First-principles data

Compound; Space group; Case; Method; Remark; Result; measured
alpha-Bi2O2(SeO3); -; -; revPBE; of the electrons alone, at long wavelengths; "refractive index 2.13; birefringence 0.227"; -
orthorhombic Sr2SnS3F2; Pnma, No. 62; -; hybrid DFT (HSE06); -; formation energy -2.3 eV per atom; -
orthorhombic titanium(III) oxybromide; Pmmn, No. 59; -; DFT (PBE); it relaxed far from the starting structure; spin moment of Ti 0.00 μB; -
neodymium aluminum oxide perovskite; R-3c, No. 167; -; DFT (r2SCAN); -; electronic permittivity 4.24; -
rhombohedral manganese bismuth telluride; R-3m, No. 166; -; optB88-vdW; -; spin moment of Mn 4.24 μB; ordered moment = 4.04 μB (for Mn, 10 K, neutron powder diffraction)
MnSO4; Cmcm; -; r2SCAN+rVV10; in its own antiferromagnetic order; net magnetic moment 0.0 μB per atom; -
CrBr3; R-3; -; HSEsol; -; formation energy -1.1 eV per atom; formation enthalpy = -432.6 kJ/mol (298.15 K)
3C-carborundum; F-43m, No. 216; based on the r2SCAN crystal structure; r2SCAN with independent particles and HSE06's gap, where absorption reaches 1 per μm; by direct transitions alone, 3.49 eV above the indirect gap; calculated optical gap 5.72 eV; band gap = 2.39 eV (3C, 298 K)